DFT results

According to PBE, orthorhombic ordered Sn<sub>0.5</sub>Si<sub>0.5</sub>O<sub>2</sub> [Cmmm, orthorhombic] has a bulk modulus of 222 GPa. Experimentally, Pd (Fm-3m) has a bulk modulus of 180.8 GPa (300 K). At the GFN1-xTB (tight binding) level, cubic Pd [Fm-3m, cubic] shows a bulk modulus of 150 GPa. According to EAM (force field), TaCu5 [P6322] has a bulk modulus of 132 GPa. According to rigid-ion Morse (force field), monoclinic Mg<sub>4</sub>SnSiO<sub>8</sub> [C2/m, monoclinic] has a bulk modulus of 147 GPa. At the optB88-vdW level, trigonal HfZrCN [P3m1, trigonal] shows a bulk modulus of 242 GPa. At the PBEsol level, Sn2GeSiO8 [Cmm2] shows a bulk modulus of 218 GPa. At the MACE-MPA-0 (machine-learned potential) level, La2ScInO6 [P4/mmm] shows a bulk modulus of 156 GPa. According to RPBE, MgZnF4 [Cmmm] has a bulk modulus of 89 GPa. Measurements on BAs (cubic, F-43m) find a bulk modulus of 142 GPa (single crystal). According to LDA, BAs [P-6m2] has a bulk modulus of 64 GPa. In experiments on Cu (Fm-3m), the bulk modulus is 137.3 GPa (fcc, 300 K, resonant ultrasound spectroscopy). According to PET-OMAD-S (machine-learned potential), fcc Cu has a bulk modulus of 152 GPa. At the PBEsol level, trigonal Ga<sub>3</sub>As<sub>2</sub>Sb [P3m1, trigonal] (at the lattice parameters of In<sub>3</sub>As<sub>2</sub>Sb) shows a bulk modulus of 19 GPa. At the MACE-MPA-0 (machine-learned potential) level, orthorhombic tantalum niobium carbide (Ta<sub>2</sub>NbC<sub>3</sub>) [Immm, orthorhombic] shows a bulk modulus of 368 GPa. Measurements on AlSb (F-43m) find a bulk modulus of 58.2 GPa. According to PBEsol, zincblende AlSb has a bulk modulus of 54 GPa. At the PET-OMat-S (machine-learned potential) level, tetragonal PtFeCo<sub>3</sub>Ni<sub>3</sub> intermetallic [P4mm, tetragonal] shows a bulk modulus of 187 GPa. At the rigid-ion Morse (force field) level, tetragonal cobalt zinc oxide (CoZnO<sub>2</sub>) [P-4m2, tetragonal] shows a bulk modulus of 134 GPa. According to PBEsol, ZnSc2O4 [Fd-3m] has a bulk modulus of 162 GPa. According to GFN1-xTB (tight binding), rhombohedral ordered CoGe<sub>0.125</sub>Si<sub>0.875</sub> [R3, rhombohedral] has a bulk modulus of 191 GPa. According to PBEsol, tetragonal gallium aluminum phosphide (GaAl<sub>2</sub>P<sub>3</sub>) [I-4m2, tetragonal] (at the lattice parameters of GaAl<sub>2</sub>As<sub>3</sub>) has a bulk modulus of 50 GPa. Measurements on unstrained GaP (F-43m) find a bulk modulus of 88 GPa (293 K). At the GFN1-xTB (tight binding) level, hexagonal gallium phosphide (GaP) [P6<sub>3</sub>mc, hexagonal] (at the lattice parameters of InP) shows a bulk modulus of 29 GPa. According to PET-OMAD-S (machine-learned potential), SnSiC2 [R3m] has a bulk modulus of 163 GPa. At the PBEsol+D3(BJ)-ATM level, hexagonal indium gallium aluminum oxide (In<sub>2</sub>GaAlO<sub>6</sub>) [P-6m2, hexagonal] shows a bulk modulus of 198 GPa. According to PET-OMAD-S (machine-learned potential), orthorhombic ordered CdS<sub>0.125</sub>Te<sub>0.875</sub> [Pmmm, orthorhombic] has a bulk modulus of 56 GPa. At the PET-OMat-S (machine-learned potential) level, Sc2InGa3N6 [Pm] shows a bulk modulus of 188 GPa. According to SevenNet-0 (machine-learned potential), Ge2Si3C3Sn2 [R3m] has a bulk modulus of 90 GPa. According to MACE-MPA-0 (machine-learned potential), hexagonal Ni<sub>6</sub>BSn<sub>2</sub> [P-62m, hexagonal] has a bulk modulus of 145 GPa. According to SevenNet-0 (machine-learned potential), rhombohedral ordered CdSe<sub>0.5</sub>Te<sub>0.5</sub> [R-3m, rhombohedral] has a bulk modulus of 54 GPa. According to SevenNet-0 (machine-learned potential), monoclinic ordered Mg<sub>0.75</sub>Zn<sub>0.25</sub>O [P2/m, monoclinic] has a bulk modulus of 148 GPa. At the SevenNet-l3i5 (machine-learned potential) level, monoclinic AlB<sub>5</sub>P<sub>6</sub> [Cm, monoclinic] shows a bulk modulus of 166 GPa. At the PBEsol level, ZrSe2 [P21/c] shows a bulk modulus of 50 GPa. Experimentally, MgO (periclase, Fm-3m) has a bulk modulus of 163 GPa (adiabatic). At the SevenNet-0 (machine-learned potential) level, MgO [F-43m] shows a bulk modulus of 111 GPa. In experiments on TiN (Fm-3m), the bulk modulus is 318 GPa (rock-salt). At the LAK level, osbornite (TiN) shows a bulk modulus of 277 GPa. According to SevenNet-0 (machine-learned potential), hexagonal zirconium vanadium carbide (Zr<sub>2</sub>VC) [P6<sub>3</sub>/mmc, hexagonal] has a bulk modulus of 93 GPa.